Compound, Space group, System, Functional, Remark, Result, expt.
CdZnPb2Bi4, I-4, -, r2SCAN, -, lowest zone-center optical phonon frequency (negative if imaginary) 18.56 cm-1, -
Co3GaMg2, "R-3m, No. 166", -2% biaxial strain in the (0001) plane, r2SCAN, -, unit cell dimension a 4.799 Å; c 12.17 Å; volumetric mass density 6.059 g/cc; mean nearest-neighbor separation 2.544 Å; minimum first-shell distance around Ga 2.456 Å; d_max from Ga to its first coordination shell 2.456 Å, -
N3ScW, "Pm, No. 6", -, PBEsol, -, formation enthalpy -1.05 eV/atom, -
MgZrPd2, Fm-3m, -, BEEF-vdW, -, theoretical band gap 0.00 eV, -
Hf5Mo, "Cmmm, No. 65", -, WC, -, density of states within about 0.2 eV of the Fermi energy 1.064 states/eV per atom, -
Au2Rb2S3Se, "Amm2, No. 38", -, PBEsol, doubtful, reciprocal of the direction-averaged inverse hole effective mass 0.890 m₀, -
galena (PbS), Fm-3m, "+3% uniaxial strain along [110], other dimensions held", r2SCAN+rVV10, -, mean nearest-neighbor separation 2.971 Å; minimum first-shell distance around S 2.971 Å; d_max from S to its first coordination shell 3.015 Å, -
CaAl2Si2-type As2BaCd2, "P-3m1, No. 164", -, r2SCAN, -, volume per atom 27.8 Å^3/atom, -
Cs2H2STe, "Pm, No. 6", -, PBEsol, -, highest phonon frequency at q = 0 for the cell used in the calculation 2569 cm-1, -
Al3RhTi2, "P3m1, No. 156", -, rSCAN, -, formation enthalpy -0.34 eV/atom, -
HfTaIn4, P4/mmm, "+2% biaxial strain in the (001) plane, other dimensions held", MACE-MPA-0 (machine-learned potential), -, lowest zone-center optical phonon frequency (negative if imaginary) 51.41 cm-1, -
Cu3Au-type GeMn3, -, -, AM05, -, density of states within about 0.2 eV of the Fermi energy 1.216 states/eV per atom; average Fermi velocity 1.412 10⁵ m/s; spin polarisation near the Fermi level -52.64 %; highest spin moment of any atom 2.382 μ_B, "ordered moment 0.87 μB (powder, for Mn, saturation magnetisation per Mn)"
ordered W2Al0.5Ga0.5, "Cmmm, No. 65", -, PBEsol, "doubtful: the average over energy may be far from the value at the Fermi level itself, and can even change the other way", density of states within about 0.4 eV of the Fermi energy 0.645 states/eV per atom, -
CdK2Se4Si, "I-42m, No. 121", -, PET-OMAD-S (machine-learned potential), -, polycrystalline shear modulus in the Voigt-Reuss-Hill approximation 11.94 GPa; polycrystalline Young's modulus (Hill) 30.64 GPa; single-crystal elastic constant C11 40.38 GPa; single-crystal elastic constant C12 12.44 GPa; single-crystal elastic constant C13 9.85 GPa; single-crystal elastic constant C33 72.86 GPa, -
ZrAl2Si, I4/mmm, -, PBEsol, without LO-TO splitting, highest-frequency Γ mode without LO–TO splitting 337 cm-1, -
AsCdPSn, "I2_12_12_1, No. 24", -, r2SCAN, without LO-TO splitting, highest-frequency Γ mode without LO–TO splitting 323 cm-1, -
AuPdSn, "I4mm, No. 107", -, SevenNet-0 (machine-learned potential), without LO-TO splitting, highest-frequency Γ mode without LO–TO splitting 139 cm-1, -
ordered Cd0.8Hg0.2Te, "R3m, No. 160", -, Stillinger-Weber (force field), -, polycrystalline shear modulus in the Voigt-Reuss-Hill approximation 18.73 GPa; polycrystalline Young's modulus (Hill) 49.00 GPa; single-crystal elastic constant C11 69.74 GPa; single-crystal elastic constant C12 30.23 GPa; single-crystal elastic constant C13 27.73 GPa; single-crystal elastic constant C33 72.13 GPa, -
Cl6In2LaNa, "R3, No. 146", -, r2SCAN, -, mean electronic dielectric constant ε∞ 3.261; directionally averaged long-wavelength refractive index 1.806; birefringence Δn (ne − no) -0.013, -
ClF2K, "P6_3/mmc, No. 194", -, GAM, -, formation enthalpy -1.69 eV/atom, -
α-AgGaO2, -, -1.5% uniaxial strain along [1-100], r2SCAN, -, E_strain 1.991 meV atom⁻¹; axial stress under uniaxial loading (tensile positive) -3.361 GPa, -
BaF6KLa, "P3, No. 143", -, r2SCAN, doubtful; without LO-TO splitting, highest-frequency Γ mode without LO–TO splitting 392 cm-1, -
AlCdGeN3, "P2_1, No. 4", -, PBEsol, -, theoretical band gap 1.68 eV, -
Zr2Ru3In, P4/mmm, -, HSE06, -, theoretical band gap 0.00 eV, -